DFT results

LC-ωPBE gives the neutral point defect V_C in MgB2C2 (No. 58) (60-atom cell) (remark: doubtful) a calculated widest gap near the Fermi level of 3.896 eV.
r2SCAN0 predicts that the point defect Sc_Cu in triclinic WCuO4 (1 in 4) (remark: not the ground state; doubtful) has a calculated widest gap near the Fermi level of 2.037 eV and a calculated gap between filled and empty levels of 2.037 eV. Experiment gives undoped WCuO4 (triclinic, wolframite-related, P-1) a band gap of 2.3 eV (300 K, optical absorption).
r²SCAN gives the point defect Pb_Ga in Ga3Sr3Si2SbO14 (No. 150) (1 in 6) a calculated widest gap near the Fermi level of 2.039 eV and a calculated gap between filled and empty levels of 0.533 eV.
GW (G₀W₀@r2SCAN) predicts that CaB2GeO6 (No. 148) has a calculated widest gap near the Fermi level of 7.763 eV and a calculated gap between filled and empty levels of 7.763 eV.
HSE gives the point defect As_S in SnAgBaNaS4 (No. 82) (25% As) a calculated widest gap near the Fermi level of 1.530 eV and a calculated gap between filled and empty levels of 0.000 eV.
HSE predicts that Te substituting for Br in CuGaBr4 (I-4) (1 in 20) has a calculated widest gap near the Fermi level of 1.721 eV, a calculated gap between filled and empty levels of 1.525 eV and a net spin moment of the cell of 1 μB.
GGA-PBEsol predicts that ZnBeTe2 (No. 31) has a calculated widest gap near the Fermi level of 1.784 eV and a calculated gap between filled and empty levels of 1.784 eV.
HSE predicts that the point defect Sb_As in PdBaAsO5 (No. 15) (1 in 4) has a calculated widest gap near the Fermi level of 1.633 eV and a calculated gap between filled and empty levels of 0.137 eV.
DFT-LDA gives I substituting for Se in Ge2S3Se (Cm) (1 in 6) (remark: doubtful: the moment doesn't fit the electron count, so bands are partly filled on this k-mesh) a calculated widest gap near the Fermi level of 1.187 eV and a calculated gap between filled and empty levels of 0.000 eV.
HSE gives Cd2STe (No. 31) a calculated widest gap near the Fermi level of 1.210 eV and a calculated gap between filled and empty levels of 1.210 eV.
N12 gives the neutral point defect V_Ca in CrCaF6 (No. 148) (32-atom cell) a calculated widest gap near the Fermi level of 1.653 eV and a calculated gap between filled and empty levels of 0.000 eV.
LAK gives Ca3SiO (Imma) a calculated widest gap near the Fermi level of 0.460 eV and a calculated gap between filled and empty levels of 0.460 eV. As measured, Ca3SiO (Imma) has a band gap of 0.87 eV (powder, diffuse reflectance).